Computed values

cubic BRh6Sc2 (Fm-3m), V_Rh^× defect, 36-atom supercell, referenced to the pure elements; hybrid DFT (HSE06) (remark: doubtful: it includes the strain energy of another functional's geometry); formation energy 2.58 eV
monoclinic ordered SnS1.2Se0.8 (C2/m); rVV10; computed band gap 0.54 eV [measured: SnS1.2Se0.8 (alloy, P-3m1): band gap 1.71 eV (300 K, piezoreflectance)]
tetragonal AuIr2Zn3 (P4/mmm), In_Zn defect (next to 4 Au, 4 Ir and 6 Zn), 1/12 substitution; MN15-L; density of states within about 0.4 eV of the Fermi level 0.249 states/eV per atom
Al2NP (Cm), (010) surface, 3.5 Å film; HISS; computed band gap 4.03 eV
tetragonal HLiPd (P4/mmm), O_i^× defect, 48-atom supercell, referenced to the pure elements; DFT-PBEsol; formation energy -2.30 eV
triclinic Co4Ir3 (P-1); hybrid DFT (HSE06) (remark: doubtful: it includes the strain energy of another functional's geometry); formation energy 0.06 eV/atom
hexagonal In2IrZn (P6_3/mmc), (11-20) face, 11.1 Å thick; MACE-MPA-0 (machine-learned potential); surface energy 0.70 J/m2
Sc4Si3 (I-43d), As substituting for Si, 1 in 12; hybrid DFT (HSE06); density of states within about 0.4 eV of the Fermi level 0.486 states/eV per atom
trigonal Fe2NbO9Sr3 (P-3m1); v2-sregTM; density of states within about 0.4 eV of the Fermi level 0.233 states/eV per atom; spin polarisation near the Fermi level -49.89 %; largest spin moment on one atom 3.132 μB
CoPt4, (10-11) slab, approximately 7 Å thick, {733} in cubic notation; hybrid DFT (HSE06); density of states within about 0.2 eV of the Fermi level 0.505 states/eV per atom; spin polarisation near the Fermi level -44.31 %; largest spin moment on one atom 2.453 μB
Y5Sb3 (P63/mcm), In substituting for Sb, 1 in 12; hybrid DFT (HSE06) (remark: doubtful: it includes the strain energy of another functional's geometry); substitution energy 1.34 eV
rhombohedral CoCuNi2 (R-3m); EAM (force field); elastic constant C44 64.14 GPa; Poisson's ratio (Hill average) 0.299; longitudinal speed of sound in a polycrystal 5.401 km/s; transverse speed of sound in a polycrystal 2.892 km/s; elastic Debye temperature 430.1 K
monoclinic wolframite scandium niobate, (110) face, 11.0 Å thick; DFT-PBEsol; ionization potential 6.57 eV
monoclinic Ag2O6TeZn2 (C2/m); DFT-PBEsol; electron effective mass 0.48 m_e
cubic ordered Cd0.5Zn0.5S (F-43m); r²SCAN+D3(BJ); computed widest gap near the Fermi level 1.849 eV; computed gap between filled and empty levels 1.849 eV
monoclinic AlGa4InSb6 (P2), P_Sb defect (next to 1 Al, 2 Ga and 1 In), 1/24 substitution; DFT (r2SCAN); substitution energy -0.29 eV